tetradymite (Te₂Bi₂S) / HISS+SOC / calculated electronic band gap 0.18 eV; vs experiment: band gap = 0.22 eV (polycrystal, from the Seebeck coefficient against temperature)
CaHOBr (P6₃mc) / MS2 (remark: doubtful: it includes the strain energy of another functional's geometry) / enthalpy of formation -2.10 eV atom⁻¹
alpha-PbO2-type tin dioxide (Pbcn) / rev-vdW-DF2 / volume per atom 12.5 Å³ per atom; vs experiment: SnO2 (P42/mnm): volume = 11.92 Å³/atom (diffraction)
half-Heusler TiCoAs (F4̄3m), at 8 gigapascals / r²SCAN / calculated electronic band gap 1.52 eV
Cd7Se3Te4 (R3m) / r²SCAN / enthalpy of formation -0.63 eV atom⁻¹
PdAgO₂ (Pmmm), (001) in-plane biaxial strain of +2% / MACE-MPA-0 (machine-learned potential) / volume per atom 14.3 Å³ per atom
double perovskite barium magnesium tungstate (Fm3̄m) / HSE06 / volume per atom 13.3 Å³ per atom; vs experiment: volume = 13.35 Å³/atom (diffraction)
GaAl2N3 (Imm2), at 20 GPa / r²SCAN / total (electronic + ionic) dielectric constant 7.8
wurtzite InP (P63mc) / DSH / calculated direct band gap 1.423 eV; vs experiment: InP (P63mc): band gap = 1.42 eV (nanostructure, 300 K, photoluminescence)
Ta₆RuCo (Pm3̄) / PET-OMat-S (machine-learned potential) / volume per atom 16.8 Å³ per atom
TlCdFCl₂ (P2₁/m) / rVV10 (remark: without LO-TO splitting) / highest Γ-point phonon frequency 338 cm⁻¹
ordered Sr₀.₂₅Ca₀.₇₅Ge (Cm) / r²SCAN / ρ 4.024 g/cc / nearest-neighbor distance averaged over all atoms 2.862 Å / lattice parameter along the a axis 9.243 Å / b-axis length 8.110 Å / c lattice constant 5.955 Å / conventional unit cell angle β 112.8 deg
MoRu₂Ni₂ (I4mm), shear strain of +1.5% between the [001] and [110] directions / PBEsol / density of states within about 0.2 eV of the Fermi energy 1.177 states/eV per atom / total energy per atom referenced to zero strain 1.609 meV atom⁻¹ / shear component of the stress tensor 2.724 GPa
Ca2BiBr (R-3m) / PBEsol / volume per atom 31.7 Å³ per atom
TiRuPtAl (P4mm) / r²SCAN (remark: without LO-TO splitting) / highest Γ-point phonon frequency 395 cm⁻¹
Cu2HgSnS2Se2 (C2) / SevenNet-l3i5 (machine-learned potential) / incompressibility 58 GPa
Na₂HgSe₂ (I4/mmm), (001) in-plane biaxial strain of -0.8% / TASK / calculated electronic band gap 2.34 eV
Sc2AlGaN4 (C2/m), +2.4% biaxial strain in the (001) plane / r²SCAN / total (electronic + ionic) dielectric constant 52.2
ruthenium, +1.5% uniaxial deformation along [0001] / TPSS / calculated electronic band gap 0.00 eV; vs experiment: unstrained Ru (P63/mmc): band gap = 0 eV (a metal, no gap)
ZnCdGe₂P₃As (P1) / PBEsol / calculated direct band gap 0.738 eV
NiMoO3 (R-3) / r²SCAN / density of states within about 0.2 eV of the Fermi energy 0.301 states/eV per atom / spin polarization near the Fermi level 76.54 % / highest spin moment of any atom 1.489 μ_B
η-AuSn₄ (Ccce), (010) in-plane biaxial strain of +1.6% / r²SCAN / lowest zone-centre optic mode frequency (negative when imaginary) 27.72 cm⁻¹
WSO2 (Cmmm) / HSE06 / density of states within about 0.4 eV of the Fermi energy 0.198 states/eV per atom
LiTaTe₂ (P6₃/mmc) / MS-B86bl / calculated direct band gap 0.939 eV